When Ba1 Cu1 S3 Tm1 in Pnma is calculated with DFT-r2SCAN, the bulk modulus K is 57 GPa.
When Hg2 I1 K1 in Cmcm is calculated with HSE06 with spin-orbit coupling, the calculated VBM–CBM gap is 0.5 eV.
Experimentally, Cu2ZnSnS4 (I-42m) has a density of 4.567 g/cm³ (kesterite, powder, X-ray density, X-ray diffraction). We ran r2SCANh on Cu2ZnSnS4 in I-42m and found that its calculated direct band gap is 1.06 eV, its density is 4.61 g/cm³ and its E_hull (compound itself excluded from the hull) is -14 meV/atom.
We ran DFT-HSE06 on As8 In2 Mg3 Sn3 in P-42m and found that its calculated VBM–CBM gap is 0.9 eV.
When Fe1 Ni1 Si4 in P4/mmm is calculated with DFT-r2SCAN, the bulk modulus K is 187 GPa.
When CaTiTeO6 in P312 is calculated with r2SCAN+rVV10, the E_form is -2.5 eV/atom.
When K1 Mg2 Sb1 Sn1 Sr1 in P4/nmm is calculated with a learned potential, on a structure that the potential relaxed and DFT didn't, the mean atomic volume of the structure optimised with a machine-learned potential and not with DFT is 30.26 A^3/atom, the E_f (MLIP energy and geometry, not DFT-relaxed) is -0.677 eV/atom and the ΔE_MLIP vs. competing phases (MLIP-relaxed, not DFT-relaxed) is 9 meV/atom.
We ran DFT-r2SCAN on the (10-11) surface of YPt2Sn in P63/mmc and found that its specific surface energy is 1.4 J m-2.
When a (102)-oriented surface of Al1 Be1 Ti2 in P4/mmm is calculated with DFT-r2SCAN, the work function φ is 4.2 eV.
We ran HSE06+D3 on Ga2 S1 Te1 in Pmma and found that its V/N is 25 A^3/atom.
We ran DFT-r2SCAN on a (1-10)-oriented surface of Cr1 Ga3 N4 O8 Zn8 in P1 and found that its specific surface energy is 1.3 J m-2.
Experimentally, HgV2O6 (Pbca) has a volume of 11.69 Å³/atom (293 K, diffraction). When HgV2O6 in C2/m is calculated with r2SCAN+rVV10, the V/N is 12 A^3/atom.
When As7 Ba8 Cu4 N1 O32 in Pm is calculated with r2SCAN+U, the calculated VBM–CBM gap is 2.2 eV.
When Bi1 Ga1 Se3 in Ama2 is calculated with r2SCAN+rVV10, the density is 5.90 g/cm³, the E_hull (compound itself excluded from the hull) is 35 meV/atom and the cohesive energy is 3.25 eV/atom.
When the (100) surface of Ca15PbHfO3(SeO3)15 in P1 is calculated with DFT-PBEsol, the specific surface energy is 0.2 J m-2.
When Be2TiO4 in R-3 is calculated with DD-r2SCANH, the calculated VBM–CBM gap is 7.0 eV.
We ran r2SCAN+rVV10 on a (0001)-oriented surface of N5 Pb2 Zr6 in R-3m and found that its specific surface energy is 0.3 J m-2.
When a (001)-oriented surface of K1 Rb1 Sn2 in I41/acd is calculated with r2SCAN+rVV10, the specific surface energy is 0.3 J m-2.
We ran r2SCAN+rVV10 on Rb4AsBr3 in P21 and found that its bulk modulus K is 15 GPa.
When Cu2 Ge1 Rh1 Se4 in I-42m is calculated with DFT-HSE06, the maximum magnetic moment on an individual atom is 1.62 μB, the saturation magnetization is 0.00 T and the energy advantage of parallel spin alignment over the best alternative arrangement is -88 meV per magnetic atom.
When C2 Ta2 Ti1 Zn1 in P63/mmc is calculated with DFT-r2SCAN, the V/N is 13 A^3/atom.
When the (10-1) surface of Sr2Ca3LaCu2Zn4Si6 in C2/m is calculated with DFT-r2SCAN, the work function φ is 3.6 eV.
We ran r2SCAN+rVV10 on Ge1 Hf1 K1 Na1 O5 in P21 and found that its E_form is -2.6 eV/atom.
When Ba1 Cu2 La2 O7 in I4/mmm is calculated with DFT-r2SCAN, the E_form is -2.4 eV/atom.